Au2Zn3 (P-3m1), (02-21) surface plane
functional: r2SCAN+rVV10
work function: 4.30 eV

FeAlO3 (R3c), temperature: 300
functional: hybrid DFT (HSE06)
remark: without scattering by spins
lattice thermal conductivity along the most conductive direction at room temperature from the Boltzmann transport equation with HSE06: 17.88 W m⁻¹ K⁻¹
mean lattice contribution to the thermal conductivity at room temperature with all elements monoisotopic (Boltzmann equation, HSE06): 16.91 W m⁻¹ K⁻¹
lattice thermal conductivity along the a axis at room temperature from the Boltzmann transport equation with HSE06: 16.35 W m⁻¹ K⁻¹
phononic thermal conductivity κph parallel to the crystallographic b axis at room temperature from the BTE at the HSE06 level: 16.35 W m⁻¹ K⁻¹
κL,c (300 K, BTE, HSE06): 17.88 W m⁻¹ K⁻¹

BiMgAlS4 (P4/nnc)
functional: DFT (r2SCAN)
static dielectric constant: 26.0

alpha-FeO(OH)
functional: r2SCAN+rVV10
largest site-resolved magnetic moment: 3.75 μ_B
magnetic polarization J: 0.00 T
energy gain of the FM state over the most stable alternative spin configuration: -261 meV per magnetic atom
lab value: ordered moment 3.8 μB (powder, for Fe, quoted from Bocquet and Kennedy), saturation magnetisation 0.0025 T (goethite, weak moment from uncompensated spins at vacancies)

Nd3Al5O12 (Ia-3d)
functional: hybrid DFT (HSE06)
remark: 4f levels left out
theoretical Eg^dir: 5.45 eV

Sc2NbC3 (Immm)
functional: DFT (r2SCAN)
theoretical VBM–CBM gap: 0.00 eV

Ra6IrAu (R3)
functional: DFT (r2SCAN)
bulk modulus B: 10 GPa

Pt2VO6 (C2/m)
functional: r2SCAN+U
remark: the magnetic order is undecided
net magnetization: 0.02 μB/atom

Rb3KLi2Y2(O2)F10 (C2/c), (010) surface plane
functional: r2SCAN+rVV10
γ_surf: 0.57 J m-2

Ag9MgAl7Se16 (P-43n)
functional: r2SCAN+rVV10
bulk modulus B: 63 GPa

MgBe4S5 (I-4), temperature: 300
functional: r2SCAN+rVV10
largest eigenvalue of κ_lat (r2SCAN, phonon BTE, T = 300 K): 34.88 W m⁻¹ K⁻¹
isotopically pure average lattice thermal conductivity at room temperature (r2SCAN, BTE): 35.69 W m⁻¹ K⁻¹
four-phonon contribution to the total scattering rate of heat-carrying phonons at room temperature (BTE, r2SCAN): 4.2 %
cutoff MFP giving half of the total lattice thermal conductivity at room temperature by the BTE with the r2SCAN meta-GGA: 170.9 nm
lattice thermal conductivity along the a axis at room temperature from the Boltzmann transport equation with r2SCAN: 34.88 W m⁻¹ K⁻¹
lattice thermal cond. κ_latt ∥ b (T = 300 K, r2SCAN, Boltzmann eq.): 34.88 W m⁻¹ K⁻¹

Zr3VBeB7 (P3m1)
functional: phonons alone in r2SCAN, at 300 K
r2SCAN electron mean free path at room temperature: 31.6 nm

KW2SbO8 (P-1)
functional: DFT (r2SCAN)
volume: 15.4 Å³/atom

FeZn3 (R-3m)
functional: DFT (r2SCAN)
bulk modulus B: 115 GPa

Ag2BeSiS4 (I-4)
functional: DFT (r2SCAN)
volume: 19.1 Å³/atom

PbV2O7 (Pa-3)
functional: DFT (r2SCAN)
net magnetization: 0.00 μB/atom

CuHgCdInS4 (I-4), (102) surface plane
functional: r2SCAN+rVV10
γ_surf: 0.59 J m-2

Lu3Ga5O12 garnet
functional: BSE on r2SCAN
X-ray linear dichroism (XLD) at the oxygen K edge: 0.00 Mb
E_CBM − E_peak for the first O K-edge XANES peak (BSE): -0.9 eV

CaHg2 (P6/mmm)
functional: DFT (r2SCAN)
E_f: -0.53 eV atom⁻¹
lab value: CaHg2 (phase not stated): formation enthalpy -169 kJ/mol (298 K, Knudsen effusion mass spectrometry)

Cs3GaSb2 (Immm)
functional: DFT (r2SCAN)
E_f: -0.58 eV atom⁻¹

ZnBe3O4 (I-42m)
functional: DFT (r2SCAN)
bulk modulus B: 202 GPa

MgIr2S4 (Fd-3m), temperature: 800
functional: Boltzmann equation in the hybrid HSE06
average lattice thermal conductivity at 800 K from the Boltzmann transport equation (HSE06): 10.66 W m⁻¹ K⁻¹
lowest directional lattice thermal conductivity at 800 K from the Boltzmann transport equation with HSE06: 10.66 W m⁻¹ K⁻¹
κph anisotropy ratio (max/min, 800 K, HSE06-BTE): 1.00
mean ratio of phonon linewidth to phonon frequency at 800 K from the Boltzmann equation with HSE06 force constants: 1.26 %
coherence fraction κC/κL at 800 K (HSE06, BTE): 2.23 %

BeSiP2 (Pna21)
functional: DFT (r2SCAN)
theoretical Eg^dir: 1.65 eV

Sm3Si6N11 (P4bm)
functional: DFT (r2SCAN)
remark: 4f moments left out
net magnetization: 0.00 μB/atom

Cs2WO4 (Pnma)
functional: DFT (r2SCAN)
mass per unit volume: 5.19 g/cm³
ΔE vs. competing phases: -139 meV/atom
crystal binding energy relative to isolated atoms: 5.33 eV atom⁻¹

TlAgS (Pnma)
functional: DFT (r2SCAN)
net magnetization: 0.00 μB/atom

TiGe2O6 (P42/mnm), temperature: 300
functional: Boltzmann equation in PET-MAD, on a structure that the potential relaxed and DFT didn't
average lattice thermal conductivity at room temperature from the Boltzmann transport equation with a machine-learned potential: 19.84 W m⁻¹ K⁻¹
MLIP-BTE lattice thermal conductivity κL in the best-conducting direction at room temperature: 23.95 W m⁻¹ K⁻¹
lowest principal lattice thermal conductivity (LTC) at room temperature from a phonon BTE calculation with a machine learning potential (MLP): 17.79 W m⁻¹ K⁻¹
max-to-min anisotropy ratio of the phonon thermal conductivity at room temperature from BTE calculations with a machine-learned force field: 1.35
average lattice thermal conductivity without isotope scattering at room temperature from the Boltzmann transport equation with a machine-learned interatomic potential: 20.27 W m⁻¹ K⁻¹
mode-averaged relative phonon linewidth ⟨Γ/ω⟩ (MLFF + BTE, 300 K): 1.50 %

SnGeS2 (P21/c), temperature: 600, bands: hse06, carriers: electrons, doping: 19
functional: r2SCAN's bands fitted to HSE06's (with spin-orbit coupling)
energy gap Eg of the band structure used, at the HSE06+SOC level: 1.49 eV

Sr2VMoO6 (P4/mmm)
functional: r2SCAN, from the optical spectrum
Drude plasma frequency: 3.73 eV

Ca2OBr2 (Ibam), carriers: electrons
functional: hybrid DFT (HSE06)
minimum vertical separation between the two lowest conduction bands near the CBM (HSE06, up to 5 eV): 1.45 eV

ScV4C4H (I4/m)
functional: DFT (r2SCAN)
shear elastic modulus: 157 GPa
Young's modulus E: 382 GPa

Ni2PtSb (I4/mmm)
functional: DFT (r2SCAN)
E_f: -0.14 eV atom⁻¹